DFT results

According to DFT-r2SCAN, the point defect Al_Zn (site 2 of 2) in trigonal Zn2MgSe3 (space group P3m1, trigonal) (1/8 substitution) has a lattice constant a of 4.114 Å, a lattice constant c of 9.970 Å, a mean distance from the doped site to its 4 nearest neighbours of 2.453 Å and a change in volume per atom of 1.988 %.
According to DFT-PBE, the (11-20) face of rhombohedral LaNaOSe (space group R3m, rhombohedral) (slab thickness = 12.0 Å) has an ionization energy of 4.13 eV.
At the mBJ level, monoclinic nickel thiophosphate (space group C2/m, monoclinic) shows a largest spin moment on one atom of 1.515 μB. In the lab, it shows an ordered moment of 1.05 μB (monoclinic layered honeycomb, for Ni, quoted from earlier experiment).
At the DFT-r2SCAN level, the (100) surface of IrNiSi2 (space group Pmn21) (7.0 Å film) (remark: doubtful: it includes the strain energy of another functional's geometry) shows a surface energy of 2.15 J/m².